First-principles data

PBE run on TmPt2B in P6_222, #180 finished: cell volume per atom = 16.1 Å^3/atom
r2SCAN run on Sr3RuO6 in P2_1/c, #14 finished: cell volume per atom = 14.6 Å^3/atom
r²SCANh run on NaBeP in P4/nmm, #129 finished: cell volume per atom = 15.7 Å^3/atom
r²SCAN+rVV10 run on Cr2OBr2 in Fddd finished: cell volume per atom = 19.3 Å^3/atom
r2SCAN run on VReTcP in I-4 finished: cell volume per atom = 13.3 Å^3/atom
PBE run on RhSn4 in I4_1/amd, #141 finished: cell volume per atom = 25.3 Å^3/atom
r2SCAN run on Rh2MoO6 in P-31m finished: cell volume per atom = 10.4 Å^3/atom [experiment: Rh2MoO6 (P42/mnm): volume 10.68 Å³/atom (diffraction)]
r2SCAN run on TlSn2IrS6 in P6_3/mcm, #193 finished: cell volume per atom = 27.6 Å^3/atom
r2SCAN run on Pt2Be in I4/mmm finished: cell volume per atom = 12.7 Å^3/atom
r²SCAN+U+rVV10 run on MnNbI6 in R3, #146 finished: cell volume per atom = 36.7 Å^3/atom
r²SCAN+rVV10 run on Ag2SnBr6 in P-31m, #162 finished: cell volume per atom = 29.2 Å^3/atom
r2SCAN run on SrS2 in I4/mcm finished: cell volume per atom = 24.0 Å^3/atom
PBE run on CsGdS2 in P6_3/mmc, #194 finished: cell volume per atom = 30.1 Å^3/atom [experiment: volume 29.35 Å³/atom (293 K, diffraction)]
r²SCAN+U+rVV10 run on Fe2OF4·4H2O in Immm, #71 finished: cell volume per atom = 10.1 Å^3/atom
r2SCAN run on Sr2CaSnSe4 in Cm finished: cell volume per atom = 29.3 Å^3/atom
optB86b-vdW run on P in R-3m, #166 finished: cell volume per atom = 16.0 Å^3/atom [experiment: P (Cmce): volume 19.03 Å³/atom (293 K, diffraction)]
PBE run on LiCoGe in P4/nmm finished: cell volume per atom = 14.9 Å^3/atom
r²SCAN+rVV10 run on LiF·2H2O in C2, #5 finished: cell volume per atom = 7.6 Å^3/atom
r²SCAN+U run on LiMnO2 in P2_1/c, #14 finished: cell volume per atom = 8.9 Å^3/atom [experiment: LiMnO2 (Pmmn): volume 9.23 Å³/atom (diffraction)]
HSE06 run on half-Heusler LiMgBi in F-43m finished: cell volume per atom = 25.6 Å^3/atom
r²SCAN+rVV10 run on La2NiBeI in P-6m2, #187 finished: cell volume per atom = 25.4 Å^3/atom
r2SCAN run on HfAl2 in P6/mmm finished: cell volume per atom = 17.4 Å^3/atom
r²SCAN+rVV10 run on Cs4HgBi2 in R-3m, #166 finished: cell volume per atom = 55.7 Å^3/atom
r2SCAN run on K2CuIO6 in Fm-3m, #225 finished: cell volume per atom = 12.3 Å^3/atom
r²SCAN+U run on Li2NiCl4 in Cmmm finished: cell volume per atom = 18.7 Å^3/atom
r2SCAN run on Ni2Al in P2/m, #10 finished: cell volume per atom = 11.2 Å^3/atom
r2SCAN run on YGaGeO5 in Pbam, #55, spin-unpolarized finished: cell volume per atom = 10.9 Å^3/atom
r2SCAN run on Na3Co(BO3)2 in P-1, #2 finished: cell volume per atom = 10.3 Å^3/atom
r2SCAN run on Li3VS4 in I-42m finished: cell volume per atom = 20.6 Å^3/atom
r²SCAN+rVV10 run on Ti2WO7 in P21/m finished: cell volume per atom = 11.7 Å^3/atom
PBE run on AuGaBi in P4/nmm, #129 finished: cell volume per atom = 24.9 Å^3/atom
PBE run on Ga2ZrF6 in Pnnm finished: cell volume per atom = 24.6 Å^3/atom